Calculated properties

| Formula | Symmetry | System | Functional | Remark | Result | measured |
|---|---|---|---|---|---|---|
| AgCo | No. 156 | - | DFT (PBEsol) | - | mean atomic volume 13.7 Å^3/atom | - |
| BaHAt | No. 129 | neutral Ba_i center, cell size N_atoms = 24 | PBEsol+SOC | doubtful: the moment doesn't fit the electron count, so bands are partly filled on this k-mesh | net spin magnetisation per cell 1.826 μB; maximum atom-resolved spin moment 0.128 μB; maximum on-site orbital magnetic moment (absolute value) 0.012 μB | - |
| C40 TaSi2 | - | - | HSEsol | - | c33 530.4 GPa; c44 157.8 GPa; polycrystalline Poisson's ratio ν (Hill average) 0.187; aggregate compressional wave velocity V_P 6.817 km/s; transverse wave speed c_T in a polycrystalline solid 4.228 km/s; Debye temperature from elastic wave velocities 573.7 K | C33 467.7 GPa (resonant ultrasound spectroscopy), C44 143.7 GPa (295 K, resonant ultrasound spectroscopy), Poisson's ratio 0.19 (295 K, resonant ultrasound spectroscopy), Debye temperature 465 K (calorimetric, low-temperature specific heat) |
| Fe2Ca2Ge2N | No. 12 | C_N center, 1 of 4 replaced | DFT (PBEsol) | - | density of states N(E) averaged over approximately E_F ± 0.4 eV 0.475 states/eV per atom | - |
| SnHfS4 | No. 11 | - | SevenNet-0+D3(BJ) (machine-learned potential) | - | lowest optical phonon frequency at Γ (imaginary shown as negative) 46.48 cm-1 | - |
| ordered PbS0.5Se0.125Te0.375 | No. 2 | neutral V_Pb center (site 3 of 4), 32-atom cell, chemical potentials of the pure elements | DFT (PBEsol) | - | E_f 2.15 eV | - |
| Cd3Zn2Se4Te | Imm2 | neutral Te-on-Cd antisite (next to 2 Se and 2 Te), 30-atom cell | r²SCANh | doubtful: the moment doesn't fit the electron count, so bands are partly filled on this k-mesh | net spin magnetisation per cell 1 μB; maximum atom-resolved spin moment 0.304 μB | - |
| SnGa5Ti4(110) | No. 83 | 4.5-Å-thick slab | HSEsol | - | calculated E_gap 0.00 eV | - |